crystal	space group	case	theory	remark	result	observed
Sr₂Zn₂As₃	No. 12	-	r2SCAN+rVV10	-	elongation of the Wulff polyhedron 1.173; flatness of the equilibrium crystal shape 1.03; Wulff area ratio A_{hkl}/A_total for the dominant form 27 %; mean surface energy of the equilibrium morphology 0.76 J/m2; E_form (5 nm NP) -0.811 eV atom⁻¹; Wulff crystal sphericity 0.92	-
cristobalite-type boron arsenate(100) surface	-	-	r2SCAN+rVV10	-	CBM depth below vacuum (semi-local functional) 4.86 eV; ionization potential (semilocal DFT) 10.35 eV	-
CsHg₂Bi(210) surface	No. 62	-	r2SCAN meta-GGA	-	surface energy σ 0.15 J/m2	-
Zn2SnSiP4	I-4	-	r2SCAN+rVV10, with faces that a learned potential relaxed and DFT didn't	-	5 nm particle formation energy from slabs optimized with a machine learning potential rather than DFT -0.148 eV atom⁻¹	-
BaSn₃S₄(111̄) surface	No. 6	-	r2SCAN+rVV10	-	CBM depth below vacuum (semi-local functional) 3.05 eV; ionization potential (semilocal DFT) 3.96 eV	-
ReBe₁₆Sn₁₅As₃₂(110) surface	No. 81	-	r2SCAN meta-GGA	-	surface energy σ 0.83 J/m2	-
CaInBr3	Cmcm	-	r2SCAN meta-GGA	-	density ρ 4.00 g cm⁻³; energy above the convex hull of competing phases -2 meV/atom; cohesive energy per atom 3.39 eV atom⁻¹	-
beta-TaON	P21/c	-	r2SCAN+rVV10	-	elastic shear modulus 144 GPa; Young's modulus E 372 GPa	-
AgSbSe₂ (silver antimony selenide)	No. 166	-	r2SCAN meta-GGA	-	formation energy -0.21 eV atom⁻¹	AgSbSe2 (Fm-3m): formation enthalpy = -91 kJ/mol (298 K, EMF)
SnNb(PO₄)₃	No. 146	non-spin-polarized	r2SCANh	-	calculated VBM–CBM gap 4.62 eV	-
PbMgGa₂N₄	No. 121	-	r2SCAN meta-GGA	-	average volume per atom 13.1 Å3/atom	-
cubic aluminum antimonide	-	-	r2SCAN+rVV10	-	formation energy -0.23 eV atom⁻¹	formation enthalpy = -50.4 kJ/mol (298 K)
GeSi2As3	C2/m	-	optB86b-vdW	-	average volume per atom 22.9 Å3/atom	-
Er₃Cu₃Sb₄	No. 220	-	HSE06 with spin-orbit coupling where it matters, at 300 K	without spin-orbit coupling	density of states effective mass of holes calculated with the HSE06 hybrid functional 3.58 mₑ	-
LaPtSi₂(001) surface	No. 63	-	r2SCAN meta-GGA	-	surface energy σ 1.23 J/m2	-
PdAu₂	No. 12	-	r2SCAN+rVV10	-	elastic shear modulus 34 GPa; Young's modulus E 95 GPa	-
KBiO₂	No. 15	-	r2SCAN+rVV10	-	formation energy -1.54 eV atom⁻¹	-
Ni₂BiSb	No. 187	non-spin-polarized	r2SCAN+rVV10	-	density ρ 10.37 g cm⁻³; cohesive energy per atom 3.92 eV atom⁻¹; N(E_F) 0.508 per eV per atom	-
VNi₄₇Ge₁₆	No. 139	-	r2SCAN meta-GGA	-	average volume per atom 11.1 Å3/atom	-
Bi₁₄Te₁₃S₈	No. 146	-	HSE06+D3	-	formation energy -0.33 eV atom⁻¹	-
GdInBr₆(111) surface	No. 5	-	r2SCAN+rVV10	-	surface energy σ 0.24 J/m2	-
SrAgP	P63/mmc	-	an optimally tuned hybrid with spin-orbit coupling	-	calculated VBM–CBM gap 0.82 eV	-
CuIn₂AsS₂	No. 119	-	r2SCAN meta-GGA	-	calculated VBM–CBM gap 0.00 eV	-
SmCu4Ag	F-43m	(311) surface	r2SCAN meta-GGA	-	surface energy σ 1.44 J/m2	-
MnFe₄Si₃	No. 38	-	r2SCAN meta-GGA	the magnetic order is undecided	magnetic moment 1.31 μ_B/atom	MnFe4Si3 (alloy, P63/mcm): saturation moment per atom = 0.9523 μB (20 K, vibrating-sample magnetometry)
ZrAsTe(001) surface	No. 129	-	r2SCAN+rVV10	-	surface energy σ 0.25 J/m2	-
Mg₄ZnSe₅	No. 160	-	HSE06 hybrid DFT	-	calculated min. direct gap 2.97 eV; calculated band gap with SOC 2.84 eV; density ρ 3.60 g cm⁻³; energy above the convex hull of competing phases 12 meV/atom	-
AgW₂₃N₄₈	No. 5	-	r2SCAN meta-GGA	-	magnetic moment 0.07 μ_B/atom	-
CdAlSbTe	Pmn21	-	r2SCAN+rVV10	-	energy of the next band above the CBM at the same k-point, relative to the CBM 0.31 eV; minimum energy spacing between the highest and second-highest valence bands near the band edge 0.00 eV; m_h* along the lightest direction 0.19 mₑ; largest principal effective mass of holes 1.90 mₑ; absolute VBM offset between spin channels 0.00 eV; splitting between the top two valence bands at the VBM 0.08 eV	-
Fe₆CoGe	No. 123	-	r2SCAN meta-GGA	-	largest atomic magnetic moment 2.79 μB; magnetic polarization J 2.18 T; Fermi-level spin polarization magnitude 43 %; energy advantage of parallel spin alignment over the best alternative arrangement 74 meV per magnetic atom	-
Ba₂CuO₂I	No. 11	-	r2SCAN+rVV10	-	density ρ 4.94 g cm⁻³; energy above the convex hull of competing phases 8 meV/atom; cohesive energy per atom 4.78 eV atom⁻¹	-
half-Heusler LiInGe	-	-	RPA on RPBE's orbitals, for r2SCAN+rVV10's lowest face	-	RPA surface energy 0.81 J/m2	-